Computed values

1. Mg₂InSbO₆ (space group No. 146), +2% [0001] uniaxial strain: r²SCAN volume per atom 11.3 Å³ per atom
2. Ru₃Ni₂Cu intermetallic (space group No. 99): PBEsol calculated density 11.00 g cm⁻³, nearest-neighbor distance averaged over all atoms 2.536 angstrom, a 2.616 angstrom, cell parameter along the c axis 10.68 angstrom, mean distance d_avg of the 12 nearest atoms from the Ru site 2.595 angstrom
3. TiAg₂Al intermetallic (space group No. 123): LDA electronic DOS in a window of about ±0.2 eV centered on the Fermi energy 0.857 states/eV per atom, avg. Fermi velocity vF 4.303 10⁵ m/s, maximum site-projected spin moment 0.000 μ_B
4. PbSn2HgS4 (space group P2/m): SCAN+rVV10 electronic DOS in a window of about ±0.2 eV centered on the Fermi energy 0.188 states/eV per atom
5. alpha-As2Te3 (space group C2/m): HSE06+D3 calculated energy gap 0.74 eV [experiment: band gap 0.43 eV]
6. CsKTeSe (space group No. 156), +1.2% [112̄0] uniaxial strain: HSE06 mean lateral strain ε_lat -0.307 %
7. Ni2Cu2Al3 (space group I4mm): PET-OMat-S (machine-learned potential) VRH shear modulus G 51.48 GPa, E_Hill 137.8 GPa, elastic stiffness coefficient c11 161.9 GPa, elastic stiffness coefficient c12 134.9 GPa, elastic stiffness coefficient c13 128.5 GPa, elastic stiffness coefficient c33 172.4 GPa
8. CrFe₃ intermetallic (space group No. 223): PBEsol (remark: doubtful) elastic stiffness coefficient c44 86.31 GPa, maximum site-projected spin moment 2.104 μ_B, Voigt-Reuss-Hill Poisson ratio ν_VRH 0.258, polycrystalline longitudinal elastic wave velocity vl 6.603 km/s, vt (polycrystal) 3.773 km/s, elastic-constant Debye temperature TD 560.3 K
9. C6H6IN (space group P21/m): r2SCAN+D3(BJ) (remark: doubtful) effective mass of electrons 4.83 m_e
10. VRh3 (space group Pm-3m): PET-OMat-S (machine-learned potential) formation energy from the elements -0.38 eV atom⁻¹
11. ZrPd₃Ge₂Si₂ (space group No. 6): MACE-MPA-0 (machine-learned potential) (remark: doubtful: it relaxed to a cell whose proportions differ from the given one's by over 8%) wavenumber of the lowest-lying optical phonon at the Brillouin zone centre (negative if imaginary) 58.76 1/cm
12. BaOsSbO6 (space group P312): HSE12s calculated energy gap 2.18 eV
13. CuCd₂GaS₄ (copper cadmium gallium sulfide) (space group No. 121): HSE06 calculated minimum direct band gap 1.929 eV, harmonic mean of the directional hole effective masses 0.775 m_e
14. Sr₂HfNiO₆ (strontium hafnium nickel oxide) (space group No. 123), -1.5% biaxial strain parallel to (110): HSE06 maximum site-projected spin moment 0.939 μ_B
15. hexagonal molybdenum ditelluride, +0.75% biaxial strain parallel to (112̄0): rVV10 harmonic mean of the directional hole effective masses 1.442 m_e, strain energy 0.787 meV atom⁻¹, average in-plane stress (tensile positive) 0.621 GPa
16. CSe2 (space group Cmce), at 4.5 GPa: rVV10 volume per atom 22.0 Å³ per atom
17. Co₄Pt₃Mn₂ intermetallic (space group No. 12): PBEsol a 11.04 angstrom, cell length b 3.647 angstrom, cell parameter along the c axis 5.913 angstrom, calculated density 13.68 g cm⁻³, nearest-neighbor distance averaged over all atoms 2.513 angstrom, conventional unit-cell parameter β 108.4 degrees
18. VFeCo6 (space group P-6m2): PET-OMat-S (machine-learned potential) volume per atom 10.8 Å³ per atom
19. Li2BaCrO4 (space group I-42m), spins up-down-up-down: LDA maximum site-projected spin moment 1.663 μ_B, energy relative to the ferromagnetically initialized state -0.992 meV per Cr atom
20. TaZnTl₂ intermetallic (space group No. 123): MACE-MPA-0 (machine-learned potential) wavenumber of the lowest-lying optical phonon at the Brillouin zone centre (negative if imaginary) 45.97 1/cm
21. BaCa2NP (space group P4/mmm), at 3 GPa: HSE06 calculated minimum direct band gap 0.456 eV
22. BaAg₂GeSSe₃ (space group No. 8), -2.25% [100] uniaxial strain: HSE06 calculated minimum direct band gap 1.619 eV, strain energy 1.023 meV atom⁻¹, uniaxial stress (tension positive) -0.587 GPa
23. AgBiSb2Te4 (space group Fmmm): r²SCAN a 8.891 angstrom, cell length b 8.911 angstrom, cell parameter along the c axis 12.32 angstrom, calculated density 7.285 g cm⁻³, nearest-neighbor distance averaged over all atoms 3.059 angstrom
24. MoO3 (space group Cmcm), +1.6% biaxial strain in the (100) plane, other dimensions held: LDA strain energy 4.068 meV atom⁻¹, average in-plane stress (tensile positive) 3.377 GPa